InGaO3 (I4/mcm), at 5 GPa by HSE06@PBE -> theoretical energy band gap 1.9 eV [experiment: InGaO3 (β-Ga2O3 type, C2/m) at ambient pressure: band gap 3.3 eV (approximate)]
willemite-II trisilicon tetranitride, +2% biaxial strain in the (001) plane by SCAN -> theoretical energy band gap 4.5 eV [experiment: unstrained Si3N4 (amorphous): band gap 5.0 eV (approximate value)]
Pd₄Ag₅Sn₃ (P3m1) by DFT-PBEsol -> theoretical energy band gap 0.0 eV
As₂PI (R-3m), at 4.5 GPa by DFT-PBEsol -> theoretical energy band gap 0.0 eV
La3Al (Pm-3m), on the lattice of La3In by r²SCAN+D3(BJ) -> theoretical energy band gap 0.0 eV [experiment: unstrained La3Al (Pm-3m): band gap 0 eV (a metal, no gap)]
Sc4GaN5 (Immm) by DFT-PBEsol -> theoretical energy band gap 0.3 eV
PbCdI₄ (P3m1), +1.2% biaxial strain in the (0001) plane by revPBE+D3(BJ) -> theoretical energy band gap 1.9 eV
zinc blende silver(I) iodide, -1.5% biaxial strain in the (001) plane by GW (G0W0 from PBE) -> theoretical energy band gap 2.3 eV [experiment: unstrained AgI (zincblende, F-43m): band gap 2.8 eV]
Nb₂TaGeO₈ (Pmm2), at 8 GPa by DFT-PBE -> theoretical energy band gap 0.0 eV
SnSe (Pm-3m) by WC -> theoretical energy band gap 0.0 eV [experiment: SnSe (orthorhombic distorted rock salt): band gap 0.9 eV (300 K, indirect)]
Hf₂ZrSiO₈ (I-4m2), -0.75% biaxial strain in the (001) plane by DFT-HSE06 -> theoretical energy band gap 5.9 eV
ZrSnS₄ (Cmmm) by LDA (VWN) -> theoretical energy band gap 0.0 eV
rutile-type silicon dioxide by GW (G0W0 from PBEsol) -> theoretical energy band gap 7.8 eV [experiment: optical gap 8.75 eV (single crystal, 290 K, optical absorption threshold)]
Cu5NiSn2 (Amm2) by MS2 -> theoretical energy band gap 0.0 eV
tetragonal magnesium difluoride, -2.4% biaxial strain in the (001) plane by RPBE -> theoretical energy band gap 7.6 eV [experiment: unstrained MgF2 (P42/mnm): band gap 12.4 eV (reflectance)]
cassiterite (stannic oxide) by HSE06@PBE -> theoretical energy band gap 2.3 eV [experiment: band gap 3.6 eV (300 K, optical)]
Cu₂AlGaO₄ (Imm2) by DFT-r2SCAN -> theoretical energy band gap 1.8 eV [experiment: CuAl0.5Ga0.5O2 (alloy, R-3m): band gap 2.84 eV (optical absorption)]
Pb2SSe (Imma) by HSE06@PBE -> theoretical energy band gap 0.5 eV [experiment: PbS0.5Se0.5 (alloy, Fm-3m): band gap 0.33 eV (300 K)]
trigonal elemental selenium (P3₂21) by LAK -> theoretical energy band gap 0.9 eV [experiment: band gap 1.8 eV (grey (trigonal))]
AgAlOSe (Pmm2), at 0.5 GPa by r²SCAN+D3(BJ) -> theoretical energy band gap 0.0 eV
RbLi₂PbSe₄ (I4mm) by DFT-r2SCAN -> theoretical energy band gap 0.0 eV
Al2PAs (Ima2) by HSE06@PBE -> theoretical energy band gap 1.9 eV
Zn3In2O6 (R3m) by DFT-r2SCAN -> theoretical energy band gap 1.0 eV [experiment: Zn3In2O6 (lamellar, wurtzite-type ZnO slabs interspersed with InO3 lamella, R-3m): band gap 2.6 eV]
LaErPAs (R3m), +1.5% uniaxial strain along [0001], other dimensions held by DFT-PBE -> theoretical energy band gap 0.0 eV